First-principles data

Formula, Symmetry, Method, Result, experiment
ordered YOBr0.5Cl0.5, R3m, "G0W0 from r2SCAN, before the exciton", theoretical G0W0 band gap without excitonic effects 6.27 eV, -
CaUF6, P-6m2, DFT-r2SCAN, formation energy from the elements -4.05 eV atom⁻¹, -
CeOsB4, Cmmm, DFT-r2SCAN, V/N 10.6 Å³ per atom, -
Ni(OH)Cl, R3m, DFT-PBE, theoretical minimum direct band gap 1.44 eV, -
TlBAs2, I-42d, DFT-HSE06, theoretical minimum direct band gap 0.64 eV, -
Pt6BeAl, Fm-3m, DFT-r2SCAN, formation energy from the elements -0.49 eV atom⁻¹, -
CoNi5In2, Amm2, DFT-r2SCAN, density 9.43 g/cm^3; E_hull (compound itself excluded from the hull) 112 meV/atom; atomization energy per atom 4.10 eV atom⁻¹; density of states at the Fermi level 0.60 per eV per atom, -
Ba3Tm4O9, R3, DFT-PBEsol, V/N 16.0 Å³ per atom, volume 16.51 Å³/atom (diffraction)
NaAgFe2O4, P2_1, r2SCAN+U, net magnetic moment μ 0.00 Bohr magnetons per atom, -
Li3VS4, I-42m, DFT-PBE, net magnetic moment μ 0.00 Bohr magnetons per atom, -
ordered V3Sn0.5Si0.5, Pm-3, DFT-PBE, V/N 14.1 Å³ per atom, -
VO, Cmcm, r2SCAN+U, formation energy from the elements -2.09 eV atom⁻¹, "VO (face-centred cubic, Fm-3m): formation enthalpy -431.8 kJ/mol, or -2.238 eV/atom (298 K)"